Calculated properties

[PBEsol] Ti2CO2 (I-4m2): mean atomic volume = 13 Å^3/atom
[SevenNet-l3i5 (machine-learned potential)] PtCo (Pm3̄m): mean atomic volume = 14 Å^3/atom [experiment: PtCo (P4/mmm): volume 13.34 Å³/atom (diffraction)]
[PBE] InGaTe2 (I222): mean atomic volume = 31 Å^3/atom
[MACE-MPA-0 (machine-learned potential)] TaNiAl2 (I-4m2), -1.5% uniaxial strain along [001]: mean atomic volume = 15 Å^3/atom
[PBE] Ru6MoSi6 (P6/mmm): mean atomic volume = 14 Å^3/atom
[PBE+U] BaSrHf2O6 (Cmmm): mean atomic volume = 15 Å^3/atom
[PW91] cubic perovskite CaMoO3 (Pm-3m), at 3 GPa: mean atomic volume = 12 Å^3/atom [experiment: CaMoO3 (Pnma) at ambient pressure: volume 11.84 Å³/atom (diffraction)]
[PBEsol] ordered Ge₀.₅Si₀.₅C (P3m1): mean atomic volume = 11 Å^3/atom
[GFN1-xTB (tight binding)] ordered Ga₁.₅Al₀.₅O₃ (Cm), at 6 GPa: mean atomic volume = 11 Å^3/atom
[MACE-MPA-0 (machine-learned potential)] CaPb2TeO6 (Fm-3m): mean atomic volume = 15 Å^3/atom
[PBE] cubic PbCsCl₃: mean atomic volume = 38 Å^3/atom [experiment: volume 35.22 Å³/atom (diffraction)]
[PET-OMat-S (machine-learned potential)] CuNi₂Co (C2/m), +2% biaxial strain in the (001) plane: mean atomic volume = 11 Å^3/atom
[PW91] HfO₂ (P4₂/nmc): mean atomic volume = 11 Å^3/atom [experiment: HfO2 (P21/c): volume 11.53 Å³/atom (diffraction)]
[PET-OMat-S (machine-learned potential)] Hf2ZrMoN4 (P4mm): mean atomic volume = 11 Å^3/atom
[PET-OMat-S (machine-learned potential)] ordered Ga₀.₇₅Al₀.₂₅Sb (P3m1): mean atomic volume = 30 Å^3/atom
[PBE] ordered Ta₀.₅Nb₀.₅N (C2), +1% biaxial strain in the (010) plane: mean atomic volume = 12 Å^3/atom
[EAM (force field)] Cu7Ni (Fm-3m): mean atomic volume = 12 Å^3/atom
[PBE+U] Eu3Co3Zn (Cmcm): mean atomic volume = 22 Å^3/atom
[PET-OMat-S (machine-learned potential)] SnLi₂BaSe₄ (P4̄2c): mean atomic volume = 29 Å^3/atom
[PBEsol] MnHfSr₂O₆ (P4/mmm), started as P4/mmm (remark: not the ground state): mean atomic volume = 13 Å^3/atom
[SCAN] LiF₂H (R3̄m), -2% biaxial strain in the (0001) plane: mean atomic volume = 8 Å^3/atom
[MACE-MPA-0 (machine-learned potential)] BaCaYAsO6 (F-43m): mean atomic volume = 14 Å^3/atom
[PBEsol] Zr₃CN (R3c), +3% biaxial strain in the (0001) plane: mean atomic volume = 15 Å^3/atom
[LDA] CsRbLiInCl6 (F-43m): mean atomic volume = 24 Å^3/atom
[r²SCAN] HgCdSSe (P3m1): mean atomic volume = 28 Å^3/atom
[PET-OMAD-S (machine-learned potential)] BiLiPd₂ (Fm3̄m): mean atomic volume = 17 Å^3/atom
[GFN1-xTB (tight binding)] Ge₂SiC (P3m1), -1.5% biaxial strain in the (0001) plane: mean atomic volume = 18 Å^3/atom
[WC] PtRb₂Si₂ (P3̄m1): mean atomic volume = 40 Å^3/atom
[rigid-ion Morse (force field)] ZrCa₆O₈ (Fm3̄m): mean atomic volume = 15 Å^3/atom
[r2SCAN+D3(BJ)] InAuCu₂ (F4̄3m), at 8 GPa: mean atomic volume = 15 Å^3/atom
[PBEsol] ordered Ti₅Ge₂.₅Si₀.₅ (Amm2), +2% biaxial strain in the (100) plane: mean atomic volume = 16 Å^3/atom
[PBEsol] Ni₂FeMn (Pmmm), +2.4% biaxial strain in the (001) plane (remark: not the ground state): mean atomic volume = 11 Å^3/atom